At the GGA-PBEsol level, InN4Sc2Y [R3m] (-3.6% biaxial strain in the (0001) plane) shows an atomic volume of 11.7 Å³/atom.

According to GGA-PBE, Cu [Fm-3m] has an atomic volume of 12.1 Å³/atom. In the lab, it shows a volume of 11.81 Å³/atom (diffraction).

According to MACE-MPA-0 (machine-learned potential), Ba2NbO6Ti [P4/mmm] has an atomic volume of 13.8 Å³/atom.

At the SevenNet-0 (machine-learned potential) level, MnFe2Co2Ni7 [Amm2] (-2.4% biaxial strain in the (001) plane) shows an atomic volume of 10.8 Å³/atom.

According to r²SCAN, Al2S3 [R-3c] has an atomic volume of 17.2 Å³/atom.

At the MACE-MPA-0 (machine-learned potential) level, HgMnS2 [Cm] (-2.4% biaxial strain in the (001) plane) shows an atomic volume of 24.0 Å³/atom.

According to LDA, Br4CuGa [C2/m] (+0.5% uniaxial strain along [010]) has an atomic volume of 22.6 Å³/atom.

At the PET-OMat-S (machine-learned potential) level, TiMo3Ru4 [Cmmm] shows an atomic volume of 14.8 Å³/atom.